Calculated properties

crystal & symmetry & system & theory & remark & result & expt. \\
\hline
Hf$_{4}$Mn & I4/m & lattice fixed to that of Ta$_{4}$Mn & MACE-MPA-0 (machine-learned potential) & - & shear modulus (VRH average) 35.15 GPa; aggregate Young's modulus Y (VRH) 99.56 GPa; elastic tensor component C$_{11}$ 260.0 GPa; elastic tensor component C$_{12}$ 162.2 GPa; elastic tensor component C$_{13}$ 166.5 GPa; elastic tensor component C$_{33}$ 278.3 GPa & - \\
HfV5 & Cmmm & - & MACE-MPA-0 (machine-learned potential) & without LO-TO splitting & highest optical phonon frequency at Γ 254 1/cm & - \\
PdAuCu$_{3}$ & C2/c & - & r2SCAN meta-GGA & - & mean density of states in a window of roughly ±0.2 eV centred on E$_{F}$ 0.289 states/eV per atom & - \\
AlGa5N5As & P-6m2 & - & vdW-DF-C09 & - & computed E$_{gap}$ 0.00 eV & - \\
V$_{4}$GaGeC$_{2}$ & P$\bar{6}$m2 & - & AM05 & - & cell volume per atom 11.5 Å3/atom & - \\
Al4BP5 & I-4m2 & on the lattice of Ga4BP5 & GFN1-xTB (tight binding) & - & elastic tensor component C$_{44}$ 46.59 GPa; Poisson's ratio (Voigt–Reuss–Hill average) 0.256; longitudinal sound velocity v$_{l}$ (polycrystalline) 7.336 km s⁻¹; aggregate shear-wave velocity V$_{S}$ 4.202 km s⁻¹; Debye temperature from elastic wave velocities 509.3 K & - \\
AgMnSe2 & R3m & - & DFT-LDA & doubtful: it relaxed to a cell whose proportions differ from the given one's by over 8% & cell volume per atom 18.1 Å3/atom & - \\
BaNi$_{2}$Sb$_{2}$ & I4/mmm & - & DFT (PBEsol) & - & cell volume per atom 22.0 Å3/atom & - \\
Pt$_{6}$AgAu & P4/mmm & -3% (001) biaxial strain & TPSS & - & mean density of states in a window of roughly ±0.2 eV centred on E$_{F}$ 0.969 states/eV per atom & - \\
TeO3 & P6322 & - & DFT-LDA & - & computed E$_{gap}$ 0.34 eV & TeO3 (R-3c): band gap = 3.1 eV (reanalysis of a published diffuse reflectance spectrum) \\
Ba2Al2O5 & P4/mmm & at 20 GPa & HSE06 hybrid DFT & - & computed direct band gap 2.609 eV; shear modulus (VRH average) 108.0 GPa; aggregate Young's modulus Y (VRH) 278.8 GPa; elastic tensor component C$_{11}$ 323.9 GPa; elastic tensor component C$_{12}$ 234.3 GPa; elastic tensor component C$_{13}$ 130.9 GPa & - \\
BaAs$_{3}$ & C2/m & uniaxial strain ε = -2% along [001] & r2SCAN-L & - & mean density of states in a window of roughly ±0.2 eV centred on E$_{F}$ 0.054 states/eV per atom & - \\
O1-NiO2 & P-3m1 & -1.5% uniaxial strain along [0001] & DFT (PBEsol) & - & computed direct band gap 1.177 eV & - \\
β-InSe & - & uniaxial strain ε = -1% along [0001] & DFT-LDA & without LO-TO splitting & highest optical phonon frequency at Γ 236 1/cm & unstrained InSe (P63/mmc): highest zone-centre phonon = 227 cm⁻¹ (micro-Raman at room temperature) \\
CdSe & P42/mnm & +1.5% biaxial strain in the (100) plane & HSE06 hybrid DFT & - & cell volume per atom 30.7 Å3/atom & unstrained CdSe (P63mc): volume = 28.05 Å³/atom (diffraction) \\
Cu$_{2}$CaGeTe$_{4}$ & Ama2 & - & DFT (PBEsol) & - & formation energy per atom -0.30 eV per atom & - \\
ScAg5 & C2/m & +2% biaxial strain in the (010) plane & r2SCAN meta-GGA & - & lattice constant a 9.527 Å; lattice parameter b 3.906 Å; cell parameter along the c axis 6.110 Å; mass density 8.967 g/cm³; average nearest-neighbor distance 2.886 Å; min. Ag–1NN distance 2.872 Å & - \\
KScC2O6 & R-3 & on the lattice of KTlC2O6 & HSE06 hybrid DFT & - & computed direct band gap 5.935 eV; optical transition energy (median) 12.61 eV & - \\
Rb4Te3Se & Pm & -3% biaxial strain in the (001) plane & DFT (PBEsol) & - & electron effective mass 0.77 m_0 & - \\
RuWPtAl & F$\bar{4}$3m & - & DFT (PBEsol) & - & mass density 14.43 g/cm³; average nearest-neighbor distance 2.666 Å; lattice constant a 6.157 Å; ⟨d⟩ from the W site to its 8 NNs 2.666 Å & - \\
Hf$_{3}$SnO$_{2}$ & C2/m & - & DFT (PBEsol) & - & Debye temperature from elastic wave velocities 334.2 K & - \\
ZrTiNi2Si2 & P-4m2 & - & SevenNet-l3i5 (machine-learned potential) & - & formation energy per atom -0.77 eV per atom & - \\
GeSe$_{2}$ & P2$_{1}$/c & - & GW (G0W0@r2SCAN) & - & computed direct band gap 3.161 eV & - \\
ZrSnPt$_{2}$Se$_{8}$ & P1 & +1% (001) biaxial strain & HSE06 hybrid DFT & - & computed direct band gap 1.524 eV & - \\
SbCl$_{5}$ & P2$_{1}$/c & under 3 GPa & r2SCAN+D3(BJ) & - & lattice constant a 9.149 Å; lattice parameter b 11.18 Å; cell parameter along the c axis 11.64 Å; mass density 3.518 g/cm³; average nearest-neighbor distance 2.354 Å; min. Cl–1NN distance 2.304 Å & - \\
ZrMnGe & I4/mmm & - & SCAN & doubtful & cell volume per atom 16.4 Å3/atom & - \\
NaScS2 & P63/mmc & - & DFT (PBEsol) & - & lattice constant a 3.714 Å; cell parameter along the c axis 13.30 Å; mass density 2.761 g/cm³; average nearest-neighbor distance 2.647 Å & - \\
Fe$_{5}$Ga$_{2}$Si & I4/mmm & +1.5% (001) biaxial strain & DFT (PBEsol) & - & cell volume per atom 11.1 Å3/atom & - \\
B$_{7}$Bi$_{3}$As$_{2}$Sb$_{2}$ & R3m & - & r2SCAN meta-GGA & - & orientationally averaged effective hole mass (harmonic average) 0.176 m_0 & - \\
CdZn5Ga4 & R-3m & - & HSE12s & - & computed E$_{gap}$ 0.00 eV & - \\
Zn$_2$CsI$_5$ & C2 & - & r2SCAN meta-GGA & - & cell volume per atom 42.7 Å3/atom & - \\
CsVCl$_{3}$ & P6$_{3}$/mmc & +1% (0001) biaxial strain & PBEsol+U & doubtful: the run may have ended in a false, metastable or unconverged electronic or spin state & total magnetic moment per atom 0.45 μB per atom & - \\